ZnPb3SSe3 [Amm2] by r2SCAN+rVV10+SOC -> orientationally averaged effective hole mass (harmonic average) 0.203 mₑ
YLuV2O8 [I-4] by r2SCAN -> lowest q = 0 optical phonon frequency ν_opt (minus sign if imaginary) 128.5 cm-1, direction-averaged optical dielectric constant 4.716, orientationally averaged refractive index in the long-wavelength limit 2.172, signed birefringence (nε − nω) -0.103
Dy2CN2O2 [P-3m1], on the lattice of La2CN2O2 by PBEsol -> magnetic moment per atom 1.4 μB per atom
W2SnP [P4mm] by r2SCAN+rVV10 -> DOS within ~0.2 eV of EF 0.494 states/eV per atom, Fermi-surface average of vF 4.130 10⁵ m/s
TlPbI3 (thallium lead triiodide) [R-3] by PBEsol -> bulk modulus K 15 GPa
BiYCsH [P3m1] by HSE06 -> calculated minimum direct band gap 2.499 eV
Mn4BeSe2Te3 [Cm] by r2SCAN+rVV10 (remark: not the ground state) -> max. atomic spin moment ms 4.562 μ_B
HfTa2Al4 [I4/mmm] by MS-B86bl -> calculated energy band gap 0.0 eV
Tl2CuAgS4 [I-42m], +1.2% biaxial strain in the (001) plane by r2SCAN (remark: without LO-TO splitting) -> top zone-centre optical mode 287 cm-1
Nb5Ag [Cmmm] by r2SCAN -> lowest q = 0 optical phonon frequency ν_opt (minus sign if imaginary) 97.24 cm-1
In2GaZnAu4Ba2 [C222], +2% biaxial strain in the (001) plane by HSE06 (remark: doubtful) -> DOS within ~0.2 eV of EF 0.458 states/eV per atom
AlPtLi2 [F-43m] by r2SCAN+SOC -> cell volume per atom 14 Å3/atom; vs measured: volume 13.47 Å³/atom (diffraction)